With PBEsol, we obtain for PaAu2In (space group Fm-3m) a twice the first moment of the Eliashberg function α²F(ω) of 15 meV² and an ω_log of 7.0 meV.
With r2SCAN, we obtain for CaZn4O5 (space group Cm) a cell volume per atom of 12.7 Å³ per atom.
Calculations on ZrO₂ (space group #62) with r2SCAN yield a volumetric mass density of 5.71 g/cc, an E_compound − E_competing phases of 27 meV atom⁻¹ and a cohesive energy of 7.51 eV atom⁻¹. In experiments on ZrO2 (P21/c), the cohesive energy is 7.59 eV per atom (atomization enthalpy at 298 K, from measured heats, thermochemical cycle). In experiments on ZrO2 (phase not stated), the density is 6.1 g/cm³ (ceramic, hot isostatically pressed).
With r2SCAN+rVV10, we obtain for MgCaBr₄ (space group #10) a magnetization M of 0.00 μB/atom.
With r2SCAN, we obtain for tetragonal perovskite TaNaO₃ a cell volume per atom of 11.9 Å³ per atom. As measured, TaNaO3 (Pnma) has a volume of 12.54 Å³/atom (diffraction).
Calculations on ReTl₃O₅ (space group #107) with r2SCAN yield an electron effective mass for density of states calculations of 4.25 m0, a lightest principal electron mass of 1.27 m0, an electron effective mass in the heaviest direction of 3.92 m0, an energy separation to the next conduction band at the CBM of 1.18 eV, a hole density-of-states effective mass of 2.31 m0 and a mh* along the lightest direction of 1.08 m0.
With r2SCAN, we obtain for NaIrS₂O₈ (space group #147) a cell volume per atom of 12.2 Å³ per atom.
With HSE06, we obtain for NaCuSe (space group P4/nmm) a magnetization M of 0.00 μB/atom.
Calculations on K₂S₂ (space group #189) with an independent-particle absorption spectrum (r2SCAN+rVV10, shifted to HSE06's gap) yield a Δn at 589 nm of 0.290, a 589 nm refractive index of 1.84 and a calculated blueshift of the optical absorption onset from the electronic band gap of 1.55 eV.
With anisotropic Eliashberg theory in PBEsol, we obtain for InCdCu₄ (space group #216) a superconducting transition temperature from anisotropic Eliashberg theory of 0.2 K.
Calculations on WNb₂SrSe₆ (space group #174) with r2SCAN+rVV10 yield a formation energy from the elements of -1.18 eV atom⁻¹.
Calculations on CsKI2F4 (space group C2/c) with r2SCAN+rVV10 yield a magnetization M of 0.00 μB/atom.
Calculations on Hf₂GeSiTe₂ (space group #115) with phonons alone in r2SCAN, at 300 K yield a 300 K mean free path of conduction electrons of 17.7 nm.
Calculations on ZrHf₃O₄Se₄ (space group #146) with HSE06 yield a calculated bandgap energy of 3.09 eV.
With r2SCAN, we obtain for HoNbO4 (space group C2/c) (remark: 4f moments left out) a magnetization M of 0.00 μB/atom.
Calculations on ZrGeO₄ (space group #88) with Boltzmann equation in r2SCAN yield a r2SCAN direction-averaged lattice thermal conductivity κL at 600 K of 6.7 W/mK.
Calculations on WS₄ (space group #8) with r2SCAN+D4 yield a calculated bandgap energy of 1.48 eV.
With PBEsol, we obtain for AlAg₂Ti₂ (space group #139) a volumetric mass density of 6.88 g/cc and a DOS at EF of 0.23 per eV per atom.
With r2SCAN, we obtain for BaMgTa2O6 (space group Fm-3m) a magnetization M of 0.00 μB/atom.
Calculations on Ga₂La₂I (space group #194) with r2SCAN yield a r2SCAN resistivity of a square wire of width 8 nm at room temperature of 58.0 uOhm cm.
With r2SCAN+rVV10, we obtain for RbHf2AsS3 (space group Cm) a calculated bandgap energy of 0.44 eV.
With r2SCAN, we obtain for MoMnN₂ (space group #160) a maximum magnetic moment on an individual atom of 3.83 μB, a net magnetization of 0.00 T and a ferromagnetic stabilization energy relative to the lowest competing magnetic order of -235 meV per magnetic atom.
With r2SCAN, we obtain for YPt (space group Pm-3m) a volumetric mass density of 11.17 g/cc, an E_compound − E_competing phases of 77 meV atom⁻¹, a cohesive energy of 6.18 eV atom⁻¹ and a DOS at EF of 0.50 per eV per atom.
With r2SCAN+rVV10, we obtain for Sn₃SiS₂F₆ (space group #157) a magnetization M of 0.00 μB/atom.
Calculations on TlNbS2 (space group P-6m2) with r2SCAN+rVV10 yield a volumetric mass density of 7.38 g/cc, an E_compound − E_competing phases of -7 meV atom⁻¹, a cohesive energy of 4.89 eV atom⁻¹ and a DOS at EF of 0.39 per eV per atom.
With r2SCAN, we obtain for RuLi₄H₅ (space group #87) an electrical resistivity due to phonon scattering at room temperature along the least resistive direction of 6.58 uOhm cm.
With r2SCAN, from the optical spectrum, we obtain for CdCuSb (space group #216) a Drude plasma frequency of 4.98 eV.
With a learned potential, in random cells that it relaxed and DFT didn't, we obtain for La2Yb2Sb3 (space group I213) (pair: La Yb) an ordering energy from a machine-learned potential of -20 meV atom⁻¹.
With r2SCAN, we obtain for V₂CAs MAX phase a magnetization M of 0.00 μB/atom.
With r2SCAN, we obtain for Sc2AsTe (space group P63/mmc) a magnetization M of 0.00 μB/atom.
With r2SCAN+rVV10, we obtain for PbTl₅SrH (space group #129) a formation energy from the elements of -0.19 eV atom⁻¹.
Calculations on pyrite-type OsO₂ with r2SCAN yield a volumetric mass density of 12.71 g/cc, an E_compound − E_competing phases of 75 meV atom⁻¹, a cohesive energy of 5.57 eV atom⁻¹ and a DOS at EF of 0.43 per eV per atom. As measured, OsO2 (P42/mnm) has a cohesive energy of 5.47 eV per atom (heats of formation). As measured, OsO2 (tetragonal, P42/mnm) has a density of 11.4 g/cm³ (298 K).